Calculated properties

Compound, Space group, Case, experiment, Theory, Result
tetragonal CsPb2Br5, I4/mcm, -, -, PBE, C33 12.1 GPa; C44 5.6 GPa; C66 12.9 GPa
alpha-aluminum oxide, -, -, "formation enthalpy = -1675.7 kJ/mol (rhombohedral, 298 K)", optB88-vdW, heat of formation -3.34 eV atom⁻¹
CuNb₃O₈, P2₁/c, -, volume = 11.67 Å³/atom (diffraction), B3LYP, average volume per atom 12.2 Å³ per atom
GaF₃ (gallium fluoride), R3̄c, at the r²SCAN equilibrium geometry, band gap = 9.8 eV, TASK, theoretical direct band gap 7.93 eV
gamma titanium aluminide, -, -, -, AM05, spin moment at the Ti site 0.00 μ_B
Ca₅(BO₃)₃F, Cm, -, "a = 8.129, b = 16.051, c = 3.539 Å (diffraction structure determination, on the paper's own axes)", r2SCANh, a 8.111 Å; cell length b 16.020 Å; length of lattice vector c 3.529 Å; beta 100.77 °
C15 TaCo₂, -, -, -, revPBE+D3, spin moment at the Co site 0.33 μ_B
fcc lead, -, -, bulk modulus = 41 GPa (approximate value), RPBE, K0 35 GPa
Mo (molybdenum), -, -, C44 = 110 GPa (bcc), HSEsol, C33 564 GPa; C44 122 GPa; C66 122 GPa
C40 VSi2, P6422, -, volume = 12.82 Å³/atom (diffraction), revPBE+D3, average volume per atom 11.9 Å³ per atom
NdScO3, Pnma, -, -, rVV10, C33 272 GPa; C44 84.7 GPa; C66 99.3 GPa
KOH (potassium hydroxide), P2₁/c, -, "KOH (P21/m): cohesive energy = 980.82 kJ/mol, or 3.3885 eV per atom (298 K)", r2SCAN, cohesive energy (Ec) 3.45 eV atom⁻¹